Computed values

At the PBEsol level, Na2CuAg3Cl6 (No. 5) (-3.6% biaxial strain in the (100) plane) (remark: without LO-TO splitting) shows a highest-frequency Γ mode without LO–TO splitting of 246 cm^-1.
At the rMS-RPBEl level, antiperovskite Sc3InN shows an atomic volume of 18.1 Å3/atom. Experiment gives it a volume of 17.60 Å³/atom (diffraction).
At the rev-vdW-DF2 level, SrPt3Ga2 (No. 191) (remark: without LO-TO splitting) shows a highest-frequency Γ mode without LO–TO splitting of 238 cm^-1.
According to PET-OMat-S (machine-learned potential), KTaAs2 (No. 122) (remark: without LO-TO splitting) has a highest-frequency Γ mode without LO–TO splitting of 286 cm^-1.
According to PBEsol, Ga2Al2AsSb3 (P3m1) (+2% biaxial strain in the (11-20) plane) (remark: without LO-TO splitting) has a highest-frequency Γ mode without LO–TO splitting of 314 cm^-1.
At the mTASK level, Be3Hg2Se3Te2 (No. 8) shows an average electron effective mass of 0.24 m_0.
According to SG4, Ca2PdZn2 (No. 12) has an atomic volume of 21.4 Å3/atom.
At the HSE06+BSE level, CsRbTeF6 (P3) (-0.5% biaxial strain in the (0001) plane) shows an electron–hole binding energy of the lowest direct excitonic state of 2.136 eV, a lowest optically allowed excitonic transition energy of 4.065 eV and a refractive index at 589 nm including excitonic effects of 1.690.
At the PBEsol level, LaTiAlGe2 (No. 119) shows an atomic volume of 19.7 Å3/atom.
At the r2SCAN level, Lu2NiZn (Fm-3m) shows a DOS near E_F (about ±0.2 eV) of 0.512 states/eV per atom, an average band velocity magnitude at E_F of 5.428 10⁵ m/s, an orientationally averaged unscreened plasma frequency of 4.699 eV and a mean ρ_0 × λ over crystal directions of 13.00 10⁻¹⁶ Ω m².
At the PBEsol level, LuBiV2O8 (I-4m2) shows a longitudinal sound speed in the polycrystalline material of 5.543 km/s, a v_t (polycrystal) of 2.685 km/s and a Debye temperature from elastic constants of 377.6 K.
At the TASK level, Al4NPAs2 (I-4) shows a calculated electronic band gap of 1.80 eV.
According to N12, AuBiS2 (No. 166) (-0.75% biaxial strain in the (0001) plane) has an atomic volume of 28.0 Å3/atom.
According to PBEsol on HSE06 bands with spin–orbit coupling, SiC (No. 136) (+1.6% biaxial strain in the (001) plane) has an isotropically averaged electron mobility μ_e at 300 K of 1444 cm²/Vs and a directionally averaged electron mobility in the plane of the applied strain at T = 300 K of 1599 cm²/Vs. In the lab, unstrained SiC (4-layer polytype, P63mc) shows an electron mobility of 900 cm²/(V s) (300 K, handbook's upper value for pure samples).
At the r2SCAN+SOC level, NbNi3 (No. 59) (+0.8% biaxial strain in the (010) plane) shows a DOS near E_F (about ±0.2 eV) of 0.625 states/eV per atom, a strain energy of 1.855 meV/atom and an average in-plane stress (tensile positive) of 3.317 GPa.
According to PBEsol+SOC, CuI (No. 216) (on the lattice of CuAt) (remark: without LO-TO splitting) has a highest-frequency Γ mode without LO–TO splitting of 96 cm^-1. When unstrained CuI (F-43m) is measured, the highest zone-centre phonon is 133 cm⁻¹ (single crystal, 80 K, Raman).
According to HSE06, PdAl2 (Fm-3m) has a DOS near E_F (about ±0.2 eV) of 0.328 states/eV per atom and an average band velocity magnitude at E_F of 12.46 10⁵ m/s.
At the HSE06 level, scheelite-type HfSiO4 (I41/a) shows a calculated electronic band gap of 6.73 eV. Experiment gives HfSiO4 (amorphous) a band gap of 6.0 eV.
At the HSE06 level, zincblende MgSe (-1.2% biaxial strain in the (111) plane) shows a calculated lowest direct bandgap of 3.663 eV. In the lab, unstrained MgSe (zinc blende, F-43m) shows a band gap of 4.05 eV (300 K).
At the PET-OMAD-S (machine-learned potential) level, In5Ga2P7 (R3m) shows a G_H of 33.19 GPa, a VRH-averaged elastic modulus E of 85.67 GPa, a single-crystal elastic constant C11 of 117.3 GPa, a single-crystal elastic constant C12 of 44.76 GPa, a single-crystal elastic constant C13 of 39.70 GPa and a single-crystal elastic constant C33 of 131.2 GPa.
At the rMS-RPBEl level, ZrRhCuSn (F-43m) shows a DOS near E_F (about ±0.2 eV) of 0.289 states/eV per atom and an average band velocity magnitude at E_F of 2.623 10⁵ m/s.
According to HSE12s+SOC, LiAg2Si (No. 225) has an atomic volume of 15.4 Å3/atom.
According to r2SCAN, Al2Ge2O7 (No. 12) has a formation energy of -2.38 eV/atom.
According to r2SCAN, GaNbO4 (P2/c) has an atomic volume of 10.6 Å3/atom. Measurements on GaNbO4 (C2) find a volume of 12.59 Å³/atom (diffraction).